DFT results

According to GGA-PBE, WC-type tantalum nitride has a formation energy of -1.13 eV/atom. Experimentally, TaN (phase not stated) has a formation enthalpy of -58.2 kcal/mol (298 K).
According to r2SCAN meta-GGA, lithium platinum rhodium fluoride (LiPtRhF6) in P-31c has a density of 6.41 g/cm³, an energy above competing phases of 157 meV/atom and a cohesive energy of 3.82 eV/atom.
According to r2SCAN+rVV10, CsBCl4 in P4_2/nmc has a volume of 29.3 Å³/atom.
According to GGA-PBE, the Np-Ru-Hg compound Np3Ru2Hg in P4/mmm has a volume of 21.1 Å³/atom.
According to r2SCAN+rVV10, hexagonal cesium nickel fluoride in P6_3/mmc (remark: the magnetic order is undecided) has a net magnetic moment of 0.40 μB/atom. Measurements on CsNiF3 (phase not stated) find a saturation moment per atom of 0.12 μB (4.2 K, not the form ordering near 2.7 K).
According to r2SCAN+U, low-temperature tetragonal Pr2NiO4 has a density of 7.17 g/cm³ and an energy above competing phases of 11 meV/atom.
At the r2SCANh level, barium strontium niobium oxide (Ba2Sr2Nb2O9) in C2/c shows a formation energy of -3.19 eV/atom.
At the HSE06 hybrid DFT level, sodium lithium zinc phosphide (NaLi2Zn3P3) in R3m shows a calculated least direct gap of 2.04 eV.
According to GGA-PBE, chalcopyrite copper aluminum ditelluride has a density of 5.11 g/cm³, an energy above competing phases of -37 meV/atom and a cohesive energy of 3.29 eV/atom. In the lab, it shows a density of 5.5 g/cm³ (chalcopyrite).
According to rev-vdW-DF2, tetragonal BiOBr in P4/nmm has a volume of 21.3 Å³/atom. As measured, it has a volume of 20.64 Å³/atom (diffraction).
According to HSE06 hybrid DFT, Na3PO4 in P-421c has a calculated least direct gap of 6.14 eV.
At the GGA-PBEsol level, the Ac-Pt-Al compound AcPtAl in P2_13 (compare: elements) shows a volume in PBEsol of 24.99 Å³ per atom and a formation energy in PBEsol of -0.961 eV per atom.
According to r2SCAN meta-GGA, MgRh2B2 in C2/c has a volume of 14.3 Å³/atom.
At the r2SCAN meta-GGA level, Mn6ZnSiC2 in Fm-3m shows a largest atomic moment of 2.92 μB, a magnetisation of 0.00 T, a size of the spin polarisation at Fermi level of 0.0 % and a lead of parallel spins over the best other order of -45.6 meV per magnetic atom.
According to r2SCAN+rVV10, rubidium manganese copper phosphide (RbMn2CuP2) in P4/nmm has a density of 4.66 g/cm³ and a cohesive energy of 3.65 eV/atom.
At the r2SCANh level, GaAl2P3 in Cmc21 shows a net magnetic moment of 0.00 μB/atom.
According to r2SCAN meta-GGA, NaCrH4 in Cm has a calculated band gap of 2.09 eV.
According to r2SCAN meta-GGA, lithium barium manganese arsenide (Li2BaMn2As3) in Cmc2_1 has a density of 4.58 g/cm³, an energy above competing phases of 73 meV/atom, a cohesive energy of 3.36 eV/atom and a states at Fermi level of 0.25 per eV per atom.
According to r2SCAN meta-GGA, the Hf-Pd compound Hf2Pd3 in I4/mmm has a formation energy of -0.77 eV/atom.
At the r2SCAN meta-GGA level, thulium hafnium nickel germanide (TmHf5NiGe2) in Amm2 shows a formation energy of -0.54 eV/atom.
According to r2SCAN meta-GGA, potassium platinum arsenide (KPt2As2) in I4/mmm (spin-restricted) has a volume of 19.9 Å³/atom.
According to PBE0, zircon-type hafnium silicate has a net magnetic moment of 0.00 μB/atom.
According to GGA-PBE, Ta2NiSi2 in Immm (compare: mixture) has a volume in PBE of 14.22 Å³ per atom and a formation energy in PBE of -0.658 eV per atom.
At the r2SCAN+U level, KCuFe2O4 in P-3m1 shows a density of 4.82 g/cm³ and an energy above competing phases of 70 meV/atom.